Relaxed structures from a DFT study of Cu on Zn's site in ZnO (P63mc)

They can include metastable forms, forms that only their symmetry keeps from distorting, and reference structures, such as a clean host or a free molecule. Many lattices were held, and may come from another functional.

A supercell with the defect (1 Cu, 36 O and 35 Zn atoms, charge +1, net moment 2 μB), relaxed in r2SCAN:
72
Lattice="9.7223 0 0 4.8612 8.4198 0 0 0 10.4402" pbc="T T T"
Zn 3.274 1.883 0
Zn 6.466 1.892 0.011
Zn 8.092 4.668 0.005
Zn 11.352 4.671 0.003
Zn 9.725 7.484 0.004
Zn 12.962 7.478 0.007
O 9.702 1.87 1.901
O 3.234 1.875 1.973
O 6.471 1.879 1.982
O 4.855 4.686 1.976
O 8.096 4.676 1.978
O 11.333 4.672 1.974
O 6.479 7.49 1.971
O 9.721 7.484 1.981
O 12.958 7.49 1.977
Zn 1.624 0.936 2.597
Zn 4.854 0.933 2.615
Zn 8.076 0.935 2.609
Zn 3.239 3.747 2.612
Zn 6.47 3.75 2.619
Zn 9.712 3.751 2.605
Zn 8.101 6.55 2.613
Zn 11.338 6.546 2.616
Zn 4.858 6.553 2.613
O 1.612 0.942 4.567
O 4.862 0.936 4.593
O 8.106 0.94 4.579
O 3.237 3.745 4.591
O 6.481 3.744 4.597
O 9.721 3.731 4.576
O 8.101 6.546 4.592
O 11.346 6.546 4.596
O 4.859 6.557 4.592
Zn 3.24 1.873 5.21
Zn 6.48 1.873 5.22
Zn 9.721 1.868 5.228
Zn 4.859 4.682 5.214
Zn 8.103 4.676 5.221
Zn 11.339 4.675 5.221
Zn 6.483 7.486 5.213
Zn 9.722 7.484 5.218
Zn 12.961 7.488 5.223
O 3.247 1.873 7.194
O 6.495 1.87 7.209
O 9.733 1.861 7.21
O 4.862 4.684 7.198
O 8.115 4.666 7.21
O 11.334 4.67 7.213
O 6.49 7.487 7.2
O 9.726 7.483 7.201
O 12.964 7.498 7.215
Zn 1.643 0.93 7.815
Zn 4.867 0.933 7.819
Zn 8.107 0.941 7.831
Zn 3.248 3.744 7.82
Zn 6.478 3.746 7.822
Zn 9.725 3.727 7.827
Zn 8.11 6.544 7.819
Zn 11.343 6.548 7.821
Zn 4.866 6.551 7.821
O 1.646 0.941 9.811
O 4.877 0.93 9.805
O 8.125 0.975 9.849
O 3.241 3.744 9.804
O 6.477 3.749 9.807
O 9.717 3.671 9.843
O 8.114 6.531 9.807
O 11.347 6.54 9.811
O 4.863 6.569 9.807
Cu 9.753 1.829 10.422
Zn 4.859 4.692 10.438
Zn 6.497 7.47 10.438

A supercell with the defect (1 Cu, 96 O and 95 Zn atoms, charge +1, net moment 2 μB), relaxed in r2SCAN:
192
Lattice="12.9631 0 0 6.4815 11.2264 0 0 0 15.6603" pbc="T T T"
Zn 3.248 1.863 0.001
Zn 9.733 1.884 -0.001
Zn 11.31 4.705 0.009
Zn 14.584 4.691 0.005
Zn 9.717 7.48 -0.001
Zn 12.961 7.493 0
Zn 8.108 10.246 0.006
Zn 11.349 10.284 -0.001
Zn 14.588 10.293 0
Zn 17.841 10.289 -0.001
O 12.973 1.883 1.887
O 3.236 1.868 1.973
O 6.484 1.869 1.973
O 9.733 1.875 1.972
O 4.854 4.673 1.974
O 8.097 4.676 1.975
O 11.336 4.682 1.981
O 14.579 4.677 1.976
O 6.477 7.48 1.976
O 9.718 7.483 1.978
O 12.962 7.486 1.978
O 16.204 7.488 1.974
O 8.1 10.287 1.979
O 11.343 10.29 1.977
O 14.589 10.294 1.977
O 17.833 10.3 1.972
Zn 1.627 0.924 2.6
Zn 4.865 0.933 2.61
Zn 8.105 0.938 2.61
Zn 11.345 0.938 2.597
Zn 3.239 3.741 2.613
Zn 6.476 3.741 2.61
Zn 9.712 3.747 2.616
Zn 12.955 3.759 2.602
Zn 4.857 6.544 2.61
Zn 8.098 6.546 2.611
Zn 11.34 6.558 2.616
Zn 14.584 6.556 2.612
Zn 6.48 9.345 2.615
Zn 9.727 9.351 2.615
Zn 12.967 9.358 2.611
Zn 16.207 9.358 2.61
O 1.61 0.941 4.567
O 4.859 0.937 4.587
O 8.108 0.938 4.587
O 11.357 0.944 4.565
O 3.237 3.74 4.588
O 6.48 3.741 4.588
O 9.724 3.742 4.59
O 12.963 3.733 4.569
O 4.86 6.548 4.588
O 8.102 6.549 4.59
O 11.345 6.548 4.592
O 14.584 6.548 4.588
O 6.482 9.357 4.59
O 9.722 9.359 4.591
O 12.966 9.357 4.59
O 16.209 9.36 4.587
Zn 3.239 1.87 5.22
Zn 6.484 1.87 5.22
Zn 9.728 1.871 5.22
Zn 12.965 1.874 5.24
Zn 4.86 4.677 5.221
Zn 8.101 4.677 5.221
Zn 11.344 4.678 5.22
Zn 14.582 4.678 5.22
Zn 6.481 7.483 5.22
Zn 9.722 7.485 5.221
Zn 12.965 7.487 5.223
Zn 16.205 7.487 5.22
Zn 8.102 10.293 5.219
Zn 11.346 10.292 5.221
Zn 14.587 10.293 5.221
Zn 17.827 10.297 5.219
O 3.236 1.868 7.198
O 6.482 1.869 7.201
O 9.728 1.869 7.199
O 12.963 1.871 7.209
O 4.857 4.674 7.202
O 8.102 4.675 7.202
O 11.345 4.674 7.199
O 14.58 4.674 7.199
O 6.479 7.485 7.201
O 9.722 7.484 7.201
O 12.964 7.483 7.203
O 16.202 7.485 7.201
O 8.1 10.294 7.198
O 11.342 10.291 7.201
O 14.586 10.292 7.201
O 17.825 10.296 7.198
Zn 1.622 0.933 7.84
Zn 4.86 0.936 7.829
Zn 8.103 0.936 7.829
Zn 11.341 0.934 7.842
Zn 3.237 3.74 7.832
Zn 6.48 3.741 7.827
Zn 9.722 3.74 7.83
Zn 12.962 3.744 7.84
Zn 4.859 6.547 7.827
Zn 8.1 6.547 7.825
Zn 11.342 6.548 7.827
Zn 14.583 6.547 7.83
Zn 6.48 9.355 7.829
Zn 9.722 9.355 7.826
Zn 12.964 9.356 7.827
Zn 16.205 9.356 7.829
O 1.621 0.934 9.823
O 4.86 0.937 9.814
O 8.107 0.938 9.815
O 11.346 0.937 9.825
O 3.236 3.739 9.818
O 6.48 3.74 9.811
O 9.724 3.74 9.815
O 12.963 3.742 9.823
O 4.859 6.547 9.81
O 8.101 6.548 9.808
O 11.344 6.547 9.811
O 14.585 6.546 9.815
O 6.481 9.356 9.814
O 9.722 9.355 9.81
O 12.966 9.356 9.81
O 16.209 9.358 9.814
Zn 3.243 1.869 10.444
Zn 6.483 1.87 10.435
Zn 9.723 1.872 10.444
Zn 12.967 1.873 10.443
Zn 4.861 4.677 10.433
Zn 8.1 4.678 10.432
Zn 11.34 4.68 10.44
Zn 14.584 4.68 10.445
Zn 6.481 7.481 10.431
Zn 9.722 7.483 10.431
Zn 12.963 7.486 10.433
Zn 16.205 7.485 10.435
Zn 8.104 10.285 10.438
Zn 11.344 10.289 10.433
Zn 14.585 10.291 10.435
Zn 17.826 10.29 10.444
O 3.234 1.863 12.437
O 6.483 1.868 12.422
O 9.734 1.868 12.438
O 12.972 1.875 12.439
O 4.853 4.672 12.419
O 8.097 4.674 12.417
O 11.342 4.677 12.43
O 14.573 4.674 12.439
O 6.477 7.478 12.417
O 9.718 7.48 12.415
O 12.962 7.485 12.419
O 16.203 7.486 12.422
O 8.101 10.286 12.427
O 11.343 10.289 12.418
O 14.587 10.292 12.421
O 17.829 10.3 12.437
Zn 1.624 0.921 13.043
Zn 4.867 0.93 13.043
Zn 8.102 0.934 13.043
Zn 11.353 0.94 13.042
Zn 3.24 3.741 13.046
Zn 6.477 3.741 13.042
Zn 9.713 3.748 13.044
Zn 12.955 3.749 13.047
Zn 4.858 6.544 13.043
Zn 8.099 6.546 13.042
Zn 11.34 6.556 13.042
Zn 14.582 6.556 13.043
Zn 6.483 9.342 13.044
Zn 9.728 9.348 13.041
Zn 12.965 9.356 13.041
Zn 16.204 9.355 13.043
O 4.858 0.933 15.029
O 8.126 0.941 15.031
O 3.217 3.728 15.032
O 6.472 3.736 15.026
O 9.718 3.745 15.029
O 4.851 6.541 15.026
O 8.099 6.545 15.025
O 14.58 6.549 15.03
O 11.343 6.558 15.026
O 6.482 9.346 15.028
O 9.731 9.35 15.025
O 12.973 9.361 15.026
O 16.22 9.372 15.03
O 1.602 0.904 15.053
O 11.405 0.969 15.055
O 12.931 3.742 15.061
Cu 13.011 1.898 15.624
Zn 6.488 1.867 15.655
Zn 4.851 4.67 15.655
Zn 8.088 4.677 15.657
Zn 6.474 7.469 15.657
Zn 16.205 7.491 15.656

A supercell with the defect (1 Cu, 36 O and 35 Zn atoms, charge +1, net moment 2 μB), relaxed in HSE06 with r2SCAN's correction to the forces for the k-mesh:
72
Lattice="9.7644 0 0 4.8822 8.4562 0 0 0 10.4873" pbc="T T T"
Zn 3.315 1.91 0.005
Zn 6.467 1.923 0.022
Zn 8.119 4.683 0.009
Zn 11.421 4.683 0.008
Zn 9.772 7.518 0.007
Zn 13.013 7.503 0.014
O 9.739 1.857 1.86
O 3.253 1.888 1.988
O 6.489 1.891 1.999
O 4.875 4.713 1.985
O 8.132 4.687 1.985
O 11.379 4.684 1.983
O 6.508 7.517 1.979
O 9.759 7.512 1.993
O 13.007 7.517 1.987
Zn 1.652 0.927 2.604
Zn 4.871 0.931 2.633
Zn 8.087 0.927 2.617
Zn 3.257 3.766 2.629
Zn 6.491 3.769 2.636
Zn 9.754 3.764 2.611
Zn 4.877 6.584 2.631
Zn 8.134 6.569 2.627
Zn 11.38 6.566 2.631
O 1.621 0.948 4.58
O 4.883 0.939 4.618
O 8.141 0.947 4.593
O 9.764 3.74 4.59
O 3.254 3.766 4.614
O 6.509 3.765 4.621
O 4.881 6.593 4.618
O 8.137 6.573 4.615
O 11.394 6.573 4.619
Zn 3.258 1.886 5.232
Zn 6.508 1.886 5.241
Zn 9.766 1.87 5.246
Zn 4.882 4.711 5.241
Zn 8.142 4.695 5.242
Zn 11.39 4.694 5.242
Zn 6.516 7.523 5.24
Zn 9.766 7.517 5.243
Zn 13.016 7.523 5.248
O 3.262 1.884 7.225
O 6.516 1.881 7.239
O 9.771 1.855 7.244
O 4.882 4.713 7.233
O 8.151 4.683 7.246
O 11.378 4.685 7.247
O 6.52 7.524 7.241
O 9.766 7.512 7.234
O 13.012 7.533 7.254
Zn 9.763 3.729 7.833
Zn 1.655 0.938 7.851
Zn 4.884 0.934 7.853
Zn 8.127 0.947 7.855
Zn 3.262 3.76 7.853
Zn 6.498 3.763 7.855
Zn 4.884 6.586 7.856
Zn 8.144 6.568 7.854
Zn 11.385 6.57 7.856
O 4.901 0.93 9.847
O 3.27 3.774 9.847
O 6.501 3.778 9.848
O 1.663 0.986 9.876
O 8.15 1.016 9.915
O 9.762 3.622 9.892
O 4.889 6.625 9.852
O 8.155 6.552 9.855
O 11.394 6.558 9.858
Cu 9.782 1.8 10.448
Zn 4.886 4.737 10.484
Zn 6.54 7.512 10.486

A supercell with the defect (1 Cu, 36 O and 35 Zn atoms, charge +1, net moment 2 μB), relaxed in PBEsol with r2SCAN's correction to the forces for the k-mesh:
72
Lattice="9.708 0 0 4.854 8.4074 0 0 0 10.449" pbc="T T T"
Cu 9.717 1.828 0.003
Zn 6.471 1.877 0.007
Zn 4.865 4.678 0.001
Zn 8.095 4.664 0.008
Zn 11.34 4.663 0.007
Zn 9.712 7.475 0.004
Zn 12.947 7.459 0.006
O 9.681 1.885 1.937
O 3.224 1.871 1.97
O 6.46 1.873 1.979
O 4.849 4.675 1.978
O 8.081 4.675 1.979
O 11.317 4.67 1.978
O 6.464 7.485 1.967
O 9.703 7.473 1.979
O 12.938 7.479 1.977
Zn 1.607 0.941 2.599
Zn 4.842 0.932 2.614
Zn 8.066 0.934 2.616
Zn 3.232 3.74 2.615
Zn 6.463 3.74 2.621
Zn 9.695 3.752 2.618
Zn 4.85 6.542 2.613
Zn 8.081 6.545 2.615
Zn 11.318 6.539 2.62
O 1.612 0.944 4.569
O 4.856 0.939 4.591
O 8.094 0.94 4.584
O 3.236 3.744 4.592
O 6.478 3.741 4.599
O 9.71 3.738 4.587
O 4.855 6.547 4.59
O 8.091 6.541 4.594
O 11.33 6.541 4.598
Zn 3.238 1.875 5.214
Zn 6.474 1.873 5.228
Zn 9.709 1.873 5.227
Zn 4.858 4.678 5.22
Zn 8.095 4.676 5.234
Zn 11.328 4.674 5.231
Zn 6.475 7.481 5.217
Zn 9.711 7.478 5.224
Zn 12.947 7.478 5.227
O 3.239 1.867 7.195
O 6.481 1.861 7.211
O 9.711 1.856 7.205
O 4.856 4.669 7.202
O 8.103 4.656 7.22
O 11.316 4.659 7.217
O 6.475 7.47 7.2
O 9.708 7.469 7.205
O 12.942 7.475 7.213
Zn 1.63 0.927 7.82
Zn 4.854 0.929 7.829
Zn 8.093 0.929 7.84
Zn 3.24 3.734 7.83
Zn 6.468 3.733 7.834
Zn 9.709 3.712 7.849
Zn 4.855 6.534 7.83
Zn 8.091 6.532 7.831
Zn 11.321 6.532 7.831
O 1.634 0.948 9.802
O 4.866 0.933 9.813
O 8.108 0.944 9.837
O 3.245 3.741 9.812
O 6.481 3.737 9.816
O 8.099 6.528 9.816
O 11.329 6.529 9.817
O 4.861 6.55 9.813
O 9.717 3.676 9.851
Zn 3.255 1.879 10.445
Zn 6.482 7.476 10.442
